First-principles data

[LDA] trigonal ordered Cd0.5Hg0.5Se [P3m1], 1/1 SL: atomic volume = 27.8 Å³/atom
[PBE] cubic LaAlO3 [Pm-3m]: atomic volume = 11.1 Å³/atom; vs observed: volume 11.11 Å³/atom (diffraction)
[PBEsol] monoclinic AlInPBr [Pm], 2/2 SL: atomic volume = 24.7 Å³/atom
[rev-vdW-DF2] monoclinic Hf2S2TeSe [Cm], 1/1 SL: atomic volume = 25.2 Å³/atom
[PET-OMAD-S (machine-learned potential)] orthorhombic ZrVRe intermetallic [Imma]: atomic volume = 16.6 Å³/atom
[PBEsol] trigonal yttrium gallium nitride YGaN2 [P3m1]: atomic volume = 14.6 Å³/atom
[PBEsol] orthorhombic Fe4CoNiPt2 intermetallic [Pmmm], 2/2 SL: atomic volume = 12.2 Å³/atom
[rev-vdW-DF2] trigonal Nb2SSeTe2 [P3m1]: atomic volume = 23.8 Å³/atom
[PBE] Au2Pd3 [Immm]: atomic volume = 16.3 Å³/atom
[rigid-ion Morse (force field)] orthorhombic ordered Ge0.5Si0.5O2 [Pmn2_1]: atomic volume = 8.9 Å³/atom
[r2SCAN] Ca3Pb [Pm-3m]: atomic volume = 32.0 Å³/atom
[PBEsol] Fe2SiP [Pmc21]: atomic volume = 11.0 Å³/atom
[PET-OMAD-S (machine-learned potential)] NaLiZn3Te4 [F-43m], 2 + 2 superlattice: atomic volume = 27.7 Å³/atom
[PBE] rhombohedral Li4GaBSb2 [R-3m], 2/2 SL: atomic volume = 17.3 Å³/atom
[PBE+D3(BJ)] monoclinic Al2AsPS4Se4 [P2], 1/1 SL: atomic volume = 25.3 Å³/atom
[SevenNet-0 (machine-learned potential)] tetragonal NbRu2Al intermetallic [P4/mmm]: atomic volume = 14.8 Å³/atom; vs observed: NbRu2Al (Fm-3m): volume 14.43 Å³/atom (diffraction)
[SevenNet-0 (machine-learned potential)] CoNiSi4 [P4/mmm], 1 + 1 superlattice: atomic volume = 13.1 Å³/atom
[PBE] HgZnSeS [R3m], 4 + 4 superlattice: atomic volume = 25.2 Å³/atom
[LDA] MoWTe2Se2 [P3m1], 2 + 2 superlattice: atomic volume = 21.7 Å³/atom
[SevenNet-0 (machine-learned potential)] WO3 [P4/nmm]: atomic volume = 14.4 Å³/atom; vs observed: volume 13.83 Å³/atom (diffraction)
[WC] zinc-blende GaP [F-43m]: atomic volume = 20.5 Å³/atom; vs observed: volume 20.24 Å³/atom (diffraction)
[PBEsol] Mn2RhCo [Fm-3m]: atomic volume = 12.3 Å³/atom
[PBEsol] tetragonal AgCuSn intermetallic [I4/mmm]: atomic volume = 17.8 Å³/atom
[EAM (force field)] trigonal CoPdNi intermetallic [P3m1]: atomic volume = 12.6 Å³/atom
[PET-OMat-S (machine-learned potential)] trigonal ZnCdSeTe [P3m1], 3/3 SL: atomic volume = 29.8 Å³/atom
[revPBE+D3(BJ)] tetragonal ordered Sr0.5Ca0.5 [P4/mmm], 1/1 SL: atomic volume = 46.5 Å³/atom
[r2SCAN] In4Ga2Sb3As3 [Pmn21], 2 + 2 superlattice: atomic volume = 29.8 Å³/atom
[PET-OMat-S (machine-learned potential)] hexagonal vanadium molybdenum nitride VMoN2 [P-6m2]: atomic volume = 9.4 Å³/atom
[PET-OMat-S (machine-learned potential)] orthorhombic ordered Si0.5Ge0.5 [Pbcm], 2/2 SL: atomic volume = 22.0 Å³/atom
[PBEsol] trigonal titanium molybdenum tungsten carbide Ti2MoWC2 [P3m1], 2/2 SL: atomic volume = 12.3 Å³/atom
[GFN1-xTB (tight binding)] trigonal ordered GaSb0.25As0.75 [P3m1]: atomic volume = 25.3 Å³/atom
[PBEsol] rhombohedral cobalt nickel germanide CoNiGe4 [R-3m]: atomic volume = 14.8 Å³/atom